C44: calculated and measured

### rock-salt NbC (Fm-3m)
| source | value | notes |
|---|---|---|
| PBE0 | 194 GPa | calculated |
| HSE | 195 GPa | calculated |
| r²SCAN | 177.3 GPa | calculated |
| lab | 150 GPa | rock salt, single crystal |

### rock-salt HfN (Fm-3m)
| source | value | notes |
|---|---|---|
| PBE0 | 129 GPa | calculated |
| r²SCAN | 127.4 GPa | calculated |
| GGA-PBEsol | 124 GPa | calculated |
| lab | 150 GPa | rock salt |

### fcc La (Fm-3m)
| source | value | notes |
|---|---|---|
| PET-OMat-S (machine-learned potential) | 15.27 GPa | calculated |
| DFT-LDA | 24.47 GPa | calculated |
| r²SCAN | 14.56 GPa | calculated |
| lab | 18 GPa | fcc |

### hexagonal close-packed Ru
| source | value | notes |
|---|---|---|
| GGA-PBEsol | 206.5 GPa | calculated |
| r²SCAN | 198 GPa | calculated |
| HSE | 222 GPa | calculated |
| lab | 180.6 GPa | hcp, single crystal, 298 K, adiabatic |
| lab | 189.2 GPa | hexagonal, single crystal, 293 K, ultrasonic |

### A15 V3Si (Pm-3n)
| source | value | notes |
|---|---|---|
| HSE | 64.3 GPa | calculated |
| GGA-PBE | 67.9 GPa | calculated |
| r²SCAN | 53 GPa | calculated |
| lab | 81 GPa | A15 |
| lab | 77.1 GPa | single crystal, 77 K, ultrasonic |

### D019 MgCd3 (P63/mmc)
| source | value | notes |
|---|---|---|
| r²SCAN | 21.9 GPa | calculated |
| lab | 10.2 GPa | - |

### cubic ReO3 (Pm-3m)
| source | value | notes |
|---|---|---|
| GGA-PBEsol | 68.14 GPa | calculated |
| GGA-PBE | 69.82 GPa | calculated |
| r²SCAN | 74.8 GPa | calculated |
| lab | 68 GPa | ReO3 type, single crystal, 303 K, free vibration resonance |

### rock-salt TiC (Fm-3m)
| source | value | notes |
|---|---|---|
| PBE0 | 210 GPa | calculated |
| GGA-PBE | 169.2 GPa | calculated |
| HSE | 205 GPa | calculated |
| lab | 175 GPa | - |
| lab | 178 GPa | halite, single crystal |
| lab | 177 GPa | single crystal |
| lab | 178.8 GPa | - |